DFT results

r²SCAN run on As2CaZn2 (space group P-3m1) finished: volume = 20.8 Å3/atom [measured: volume 21.03 Å³/atom (diffraction)]
Slack's formula on r²SCAN+U's elastic constants run on Cs7Cu7O16 (space group C2/m) finished: Slack-model lattice thermal conductivity κ_L at room temperature = 0.1 W/m·K
r²SCAN+U run on Cu4O4PbSr (space group P2_1/c) finished: elastic shear modulus = 15 GPa, Young's modulus E = 42 GPa
r²SCAN+rVV10 run on TlCu2TaTe4 (space group C2) finished: compression modulus = 24 GPa
r²SCAN run on BCuS2 (space group P-4m2) finished: volume = 14.1 Å3/atom
r²SCAN's bands fitted to HSE06's (with spin-orbit coupling) run on Sc2Se3 (space group Fddd), temperature: 900, bands: hse06, carriers: electrons, doping: 19 finished: HSE06+SOC band gap of the bands used = 1.30 eV
r²SCAN run on Au4Nb (space group I4/m) finished: compression modulus = 168 GPa
r²SCAN run on Fe8GeMn4Si3 (space group R-3m) finished: total magnetic moment per atom = 0.00 μB per atom
r²SCAN run on Li5O5Sb (space group C2/m) finished: formation energy from the elements = -2.04 eV/atom
r²SCAN run on Se3Ta (space group P2_1/m) (remark: only rough, in a semimetal) finished: intermediate principal plasma energy normalized to the largest = 0.39
Boltzmann equation in the hybrid HSE06+D3 run on Al2CS (space group R-3m), temperature: 300 finished: direction-averaged lattice thermal conductivity κ_lat at room temperature from the HSE06 phonon BTE = 72.81 W/m·K, lowest directional lattice thermal conductivity at room temperature from the Boltzmann transport equation with HSE06 = 5.70 W/m·K, ratio of largest to smallest principal lattice thermal conductivity at room temperature from the phonon Boltzmann equation at the HSE06 level = 18.66, HSE06-BTE average phonon linewidth normalized by frequency at room temperature = 0.44 %, relative coherence contribution to the lattice thermal conductivity at room temperature (BTE, HSE06) = 0.14 %
PBEsol run on Al2Co(331) surface (space group Fm-3m), spin polarization neglected finished: γ_surf = 1.74 J/m^2
r²SCAN+rVV10 run on SnO (space group P213) finished: total magnetic moment per atom = 0.00 μB per atom
r²SCAN run on Al2GaSc(001) surface (space group P4/mmm) finished: γ_surf = 1.18 J/m^2
r²SCAN run on BBeCCaN (space group Fmmm) finished: volume = 10.6 Å3/atom
r²SCAN run on AsIrLi2 (space group F-43m) finished: formation energy from the elements = -0.45 eV/atom